First-principles data

formula & symmetry & functional & calculated band gap with SOC [eV] & measured \\
\hline
CePaN$_2$ & R$\bar{3}$m & r²SCAN & 0.00 & - \\
ZnIn$_2$Bi & R3m & r2SCAN+rVV10 & 0.00 & - \\
Pd12Ag5Au & C2/m & r²SCAN & 0.00 & - \\
BaAg2BiS4 & I-42m & r2SCAN+rVV10 & 0.00 & - \\
MgAu$_8$Zn$_2$ & C2/m & r²SCAN & 0.00 & - \\
RuSn & Pm$\bar{3}$m & HSE & 0.00 & - \\
Ta$_3$Ge & I$\bar{4}$ & r²SCAN & 0.00 & Ta3Ge (A15 (Cr3Si type), Pm-3n): band gap = 0 eV (a metal, no gap) \\
LiTh$_2$Ir$_4$Si$_3$ & P$\bar{4}$m2 & r²SCAN & 0.00 & - \\
Cu$_6$AuGa & P$\bar{6}$m2 & r²SCAN & 0.00 & - \\
HfTi$_2$Ir$_2$In$_3$ & Amm2 & r²SCAN & 0.00 & - \\
Co$_{22}$B$_6$Sb & Fm$\bar{3}$m & r²SCAN & 0.00 & - \\
BiS & Cm & HSE & 0.00 & - \\
Ba$_2$Pt$_4$InGa$_3$ & P$\bar{4}$m2 & r²SCAN & 0.00 & - \\
Mg$_3$Pd$_2$Pt & P$\bar{3}$m1 & r²SCAN & 0.00 & - \\
Mg$_3$Pd$_4$Pt$_3$P$_2$ & Cmmm & HSE & 0.00 & - \\
Bi$_2$IrO$_6$ & P4$_2$/mnm & r²SCAN & 0.00 & - \\
V2Ir3Al & P4/mmm & r²SCAN & 0.00 & - \\
Rb$_3$AgPb$_2$F$_9$ & P$\bar{3}$m1 & r²SCAN & 0.00 & - \\
CaHgSn & P6$_3$mc & HSE & 0.00 & - \\
Pd2SnSb & Pmma & r²SCAN & 0.00 & - \\
HgNbCl$_4$ & P4/mcc & HSE & 0.00 & - \\
Sr$_5$ZrTi$_4$O$_{15}$ & Cmmm & HSE & 3.46 & SrTi0.8Zr0.2O3 (alloy, Pm-3m): band gap = 3.19 eV (nanostructure, UV-visible absorption onset) \\
ScTiIr2 & P4/mmm & r²SCAN & 0.00 & - \\
Th₄SiPTe₂ & P2/m & r2SCAN+rVV10 & 0.00 & - \\